Computed values

## Hf1 O2, (001)-oriented film, about 8 Å thick, with S for the outermost O
DFT-HSE06 results
electron affinity: 4.65 eV

## As1 B1, aluminum on the boron site in a sheet, 1 in 16
HSEsol results
remark: doubtful: the step to a band edge, which was taken from another method's bands, may not hold here
electron affinity: 3.85 eV

## I1 Li1 (10-10) [P63mc], 7.9 Å film
DFT-PBE results
electron affinity: 2.12 eV
experiment: I1 Li1 (Fm-3m): electron affinity = 1.4 eV

## S2 W1 [P63/mmc], 2D slab, 2 layers
rev-vdW-DF2 results
electron affinity: 4.05 eV
experiment: S2 W1 (R3m): electron affinity = 3.62 eV (film, 1 layer, inverse photoemission with UPS)

## beta-InSe, 2D slab, 3 layers
HSE06@PBE results
electron affinity: 4.51 eV
experiment: InSe (layered, R3m): electron affinity = 4.45 eV (few layers)

## O4 Rh1 Ta1 (110) [I41md], 7.1 Å film
HSE06@PBE results
electron affinity: 5.50 eV

## Bi1 Ge1 Sb1 Se2 Te2, 2D slab
DFT-PBE results
electron affinity: 4.66 eV

## Ga3AlAs4 [R3m], (11-20) surface, 6.0 Å film
DFT (LDA) results
electron affinity: 4.97 eV

## Al1 In1 S3 (11-20) [R3c], 9.4 Å film
DFT-PBE results
electron affinity: 4.69 eV

## alpha-cristobalite SiO2 [P41212], (100) surface, 10.2 Å film
DFT (LDA) results
electron affinity: 5.15 eV
experiment: SiO2 (amorphous): electron affinity = 0.9 eV (300 K, approximate)

## Sb2 Se3, 2D slab
PW91 results
electron affinity: 4.42 eV

## Hg2 Mg1 S2 Se1 (100) [I-4m2], 4.2 Å film
PW91 results
electron affinity: 4.11 eV

## Bi1 Sb3 Se6, 2D slab
HSE03 results
electron affinity: 4.83 eV

## Ag1 Ca1 P1 (10-10) [P-62m], 12.2 Å film
DFT-PBE results
electron affinity: 2.56 eV

## NaSbO2 [C2/c], (110) surface, 9.2 Å film
HSE06@PBE results
electron affinity: 1.94 eV

## Sr2CuO3 [Immm], (010) surface, 8.0 Å film
DFT-PBE results
electron affinity: 3.03 eV